- (100) ordered Ge0.5Si0.5O2 surface (Cmmm), 6.1 Å film: GGA-PBE surface formation energy 0.73 J m⁻²
- Fe2CoNi2 (Imm2): EAM (force field) Hill-averaged shear modulus G_H 52.74 GPa, Young's modulus (Voigt–Reuss–Hill average) 141.4 GPa, Γ-point frequency of the computational cell's topmost phonon branch 288.1 cm^-1, VRH Poisson's ratio 0.341, polycrystalline longitudinal elastic wave velocity v_l 5.066 km/s, transverse wave speed c_T in a polycrystalline solid 2.490 km/s
- Ga2AlN3 (P3m1): HSE06@PBE calculated largest gap near E_F 3.431 eV, calculated energy gap between occupied and unoccupied states 3.431 eV [experiment: Ga2AlN3 (alloy, P63mc): band gap 4.09 eV (film, photoluminescence peak)]
- PbF2 (Immm), under +1.6% of biaxial strain in the (110) plane: GGA-PBEsol length of lattice vector a 4.088 Å, lattice constant b 4.234 Å, unit-cell edge length c 5.987 Å
- GeP (C2/m), free-standing 2D crystal, 1 layer: PBE+D3(BJ) conduction band minimum below the vacuum level 3.96 eV
- (010) WMo2 surface (Fmmm), 11.1 Å film: GGA-PBE vacuum work function 4.62 eV
- Sc2InAl3N6 (Cm), neutral indium antisite on the aluminum site (In_Al) (site 2 of 3), 36-atom cell, from the pure elements: r²SCAN formation enthalpy 3.50 eV
- GeC, free-standing 2D crystal: GGA-PBE conduction band minimum below the vacuum level 2.76 eV
- Li3SbS3 (R-3): LAK calculated E_g 2.56 eV
- ordered AlP0.75As0.25 (R3m), neutral vacant arsenic site (Va_As), 32-atom cell: GGA-PBE (remark: doubtful) net magnetic moment of the simulation cell (spin only) 0.921 Bohr magnetons
- (010) ordered Sn0.25Si0.75 surface (Fmm2), 9.6 Å film, hydrogen-capped: GGA-PBEsol surface energy referenced to the bulk and molecular H2 0.307 J m⁻²
- FeSb2, (010)-oriented film, about 13 Å thick: GGA-PBEsol (remark: doubtful) DOS within ~0.2 eV of E_F 0.677 states/eV per atom